formula & space group & system & method & volume [Å³ per atom] & experimental value \\
\hline
cubic SrLaCrGeO6 & F-43m & - & r2SCAN+rVV10 & 11 & - \\
LaMgGe & P4/nmm & no spin & r²SCAN & 25 & - \\
Sc15Zr21B4C36 & P4/mmm & - & r²SCAN & 13 & - \\
rhombohedral Sc2ZrTi2N5 & R-3m & - & r²SCAN & 11 & - \\
CaTaO3 & Pnma & - & r²SCAN & 12 & - \\
orthorhombic RhBi3 & Pnma & - & rev-vdW-DF2 & 27 & - \\
trigonal Ba2NiPtO6 & P31m & - & r2SCAN+U & 14 & - \\
tetragonal MgHgZn2Te4 & I-42m & - & r2SCAN+rVV10 & 31 & - \\
La2ZnNiO6 & P21/c & - & HSEsol & 11 & - \\
hexagonal GaAl2Se3 & P63/mcm & - & r2SCAN+D4 & 25 & - \\
Rb2CaSnO4 & I-4 & - & HSE & 21 & - \\
triclinic CoZr4(AsO4)6 & P-1 & - & r2SCAN+U & 16 & - \\
orthorhombic W2NiOsB2 & Pmn21 & - & r²SCAN & 11 & - \\
triclinic Tl4Y7UCl28 & P1 & - & r2SCAN+rVV10 & 27 & - \\
cubic BeAl2O4 & Fd-3m & - & HSE & 8 & BeAl2O4 (Pnma): volume = 8.14 Å³/atom (diffraction) \\
KBa2NbO4(O2) & Pnma & - & r²SCAN & 19 & - \\
monoclinic CdNi12O6(OH)10F4 & C2/m & - & r2SCAN+U & 9 & - \\
Cu31AuO48 & R3 & - & r2SCAN+U & 10 & - \\
trigonal NaMg7Zn15GaN16 & P3m1 & - & r2SCANh & 11 & - \\
cubic Sc2C & Fd-3m & - & r²SCAN & 18 & - \\
monoclinic SbS2 & C2/m & - & r2SCAN+rVV10 & 24 & - \\
triclinic LiAcMo6Se6S2 & P-1 & - & r2SCAN+rVV10 & 20 & - \\
inverse spinel MgGa2O4 & Imma & - & HSE & 10 & - \\
tetragonal HfMnBi & P4/nmm & - & r²SCAN & 21 & - \\
rhombohedral Mg13InTe7Se7 & R3 & - & HSEsol & 30 & - \\
orthorhombic FeAl7Ta16O48 & Cmmm & - & r²SCAN & 11 & - \\
B6O3N4 & P63/m & - & r²SCAN & 10 & - \\
CoPdSi & F-43m & - & GGA-PBEsol & 13 & - \\
monoclinic Fe2Pd2PtAl & P2/m & - & r²SCAN & 14 & - \\
monoclinic SbTe5 & C2 & - & r2SCAN+D4 & 35 & - \\
monoclinic ZnBe2Te3 & Cc & - & r2SCANh & 24 & - \\
Ca3Hf6N8 & P-3m1 & - & GGA-PBEsol & 13 & - \\